Calculated properties

When ZrPtSi (F-43m) is calculated with r2SCAN, the calculated smallest valence-to-conduction band gap at the same k-point is 2.238 eV. We ran HSE06 on a sheet of WMoS4 (+0.75% biaxial strain in its plane) and found that its calculated smallest valence-to-conduction band gap at the same k-point is 2.314 eV. We ran HSE06@PBE on Be3CdO4 (Pm) ((001)-plane biaxial strain: +1.5%) and found that its calculated smallest valence-to-conduction band gap at the same k-point is 3.476 eV. When K3Cl2I (P-6m2) is calculated with PBE, the calculated smallest valence-to-conduction band gap at the same k-point is 3.387 eV. When Pb2TiSnO6 (P4mm) is calculated with PBEsol, the calculated smallest valence-to-conduction band gap at the same k-point is 2.063 eV. When Mg4SnSiO8 (F-43m) is calculated with HSE06@PBE, the calculated smallest valence-to-conduction band gap at the same k-point is 5.045 eV. When cubic perovskite YAlO3 (Pm-3m) is calculated with LDA, the calculated smallest valence-to-conduction band gap at the same k-point is 3.397 eV. In experiments on GaS (P63/mmc), the smallest direct gap is 2.79 eV (powder, diffuse reflectance). When GaS (R3m) is calculated with PBE+D3, the calculated smallest valence-to-conduction band gap at the same k-point is 1.609 eV. When Mo2SeTe3 (P3m1) ((0001)-plane biaxial strain: +0.5%) is calculated with GW (G₀W₀@PBE), the calculated smallest valence-to-conduction band gap at the same k-point is 1.065 eV. We ran r2SCAN on Sn5Si3 (P-43m) (remark: doubtful: the gap is so narrow that the bands may be crossed or inverted) and found that its calculated smallest valence-to-conduction band gap at the same k-point is 0.129 eV. We ran optB88-vdW on rhombohedral KNbO3 (R3m) (ε_[11-20] = -2.4%, uniaxial) and found that its calculated smallest valence-to-conduction band gap at the same k-point is 2.530 eV. We ran HSE03 on YLuAl6O12 (P1) and found that its calculated smallest valence-to-conduction band gap at the same k-point is 5.505 eV. In the lab, WO3 (P21/c) shows a smallest direct gap of 3.5 eV (direct optical gap, photoelectrochemical). When ReO3-type WO3 is calculated with LDA, the calculated smallest valence-to-conduction band gap at the same k-point is 1.614 eV. We ran HSE06@PBE on a freestanding sheet of Mo3WS8 and found that its calculated smallest valence-to-conduction band gap at the same k-point is 2.187 eV. We ran PBE0 on In2AlAs2Sb (P3m1) (pressurized to 6 GPa) and found that its calculated smallest valence-to-conduction band gap at the same k-point is 1.098 eV. As measured, SrTiO3 (Pm-3m) has a smallest direct gap of 3.75 eV (perovskite, ellipsometry). When cubic SrTiO3 (Pm-3m) is calculated with GW (G₀W₀@PBE), the calculated smallest valence-to-conduction band gap at the same k-point is 3.715 eV.